First-principles data

- 2H-barium cobaltate: LDA density of states within about 0.4 eV of the Fermi level 0.465 states/eV per atom, spin polarisation near the Fermi level -65.36 %, largest spin moment on one atom 0.771 μB; vs experiment: ordered moment 0.53 μB (for Co, by neutron diffraction, on a powder)
- FeSi-type RuSi (P213), Re substituting for Ru, 6.25% Re: GGA-PBE lattice constant a 4.739 Å, mean distance from the doped site to its 13 nearest neighbours 2.719 Å, change in volume per atom 0.355 %
- Nb3 P4 Ta1 (No. 5): PET-OMAD-S (machine-learned potential) volume 15.5 Å³/atom
- Al3 In1 Mg2 O8 (No. 8), v_O× center (site 6 of 8), 56-atom cell, from the pure elements: PBE+D3(BJ) (remark: doubtful: it includes the strain energy of another functional's geometry) defect formation energy 5.29 eV
- In3 P1 Sb2 (No. 25): GGA-PBEsol theoretical band gap 0.00 eV
- alpha-quartz germanium(IV) oxide (No. 152): GGA-PBEsol theoretical smallest direct gap 3.420 eV; vs experiment: band gap 6.6 eV (hexagonal, quartz type)
- GaAlO3 (R-3), (11-20) surface, 4.9 Å film: HSE06@PBE ionization energy 8.11 eV
- Cd4 S3 Se1 (No. 156), P_Se center, 25% P: r2SCAN+rVV10 (remark: doubtful: the moment doesn't fit the electron count, so bands are partly filled on this k-mesh) net spin moment of the cell 0.771 μB, largest spin moment on one atom 0.195 μB
- B2 N1 P1 (No. 160), (11-20) face, 10.1 Å film: r²SCAN electron affinity 4.68 eV
- Al5 Zn3 (No. 10), Sn_Zn center (next to 8 Al and 4 Zn), 1 in 12: GGA-PBEsol (remark: doubtful) substitution energy 0.65 eV
- dilithium cuprate (Li2CuO2) (No. 71), Li_Cu× center, 25-atom cell: GGA-PBE net spin moment of the cell 2.981 μB, largest spin moment on one atom 0.466 μB
- BiInI2Br4 (P1): PBE0@PBE theoretical smallest direct gap 3.652 eV